Calculated properties

TiPtSi (titanium platinum silicide) (space group #216) (+1% uniaxial strain parallel to [001]) was studied in B3LYP, where its calculated smallest direct gap equals 2.943 eV.

YbTe (space group Fm-3m) (on the lattice of EuTe) was studied in WC, where its calculated band gap equals 0.00 eV. When unstrained YbTe (Fm-3m) is measured, the band gap is 1.8 eV (from the 4f states to the 5d bands, at an unstated temperature).

La4P2Se3 (space group P-6m2) was studied in MACE-MPA-0 (machine-learned potential), where its lowest optical phonon at the zone centre (negative if imaginary) equals -71.06 cm⁻¹.

intermetallic Ru3Ir (space group #25) (under biaxial strain of +4.5% in the (001) plane, other dimensions fixed) was studied in revTPSS (remark: doubtful), where its mean Fermi velocity equals 4.719 10⁵ m/s.

C40 chromium disilicide was studied in MACE-MPA-0 (machine-learned potential), where its bulk modulus equals 206 GPa. In experiments on it, the bulk modulus is 172 GPa (single crystal).

Within DFT-PBE, As2GaIn2P (space group #8) (remark: doubtful: it includes the strain energy of another functional's geometry) is found to have a formation energy of -0.26 eV/atom.

silica (space group #9) (+2% uniaxial strain parallel to [010]) was studied in DFT-PBE (remark: doubtful), where its hole mass (harmonic mean over directions) equals 2.086 m_e.

intermetallic BaSrBi6 (space group #123) was studied in PET-OMAD-S (machine-learned potential), where its bulk modulus equals 46 GPa.

PtNiGe (platinum nickel germanide) (space group #119) (-2.25% equibiaxial strain in (001)) was studied in DFT-PBE, where its lattice constant a equals 3.782 Å, its lattice constant c equals 6.433 Å, its density equals 11.78 g/cm³, its mean distance to the nearest neighbour equals 2.482 Å, its shortest distance from Ge to its first shell of neighbours equals 2.482 Å and its longest distance from Ge to its first shell of neighbours equals 2.482 Å.

Within PET-MAD-S 1.6 (machine-learned potential), NiAs-type molybdenum mononitride (remark: without LO-TO splitting) is found to have a highest zone-center phonon frequency of 634 cm-1.

Within PET-MAD-S 1.6+D3(BJ) (machine-learned potential), Mo2SeTe3 (space group #156) (+1% uniaxial strain parallel to [11-20]) is found to have a lowest optical phonon at the zone centre (negative if imaginary) of 22.77 cm⁻¹.

Pt2Si (space group P63/mmc) was studied in DFT-PBEsol, where its volume equals 14.6 Å³/atom. In experiments on Pt2Si (I4/mmm), the volume is 15.49 Å³/atom (diffraction).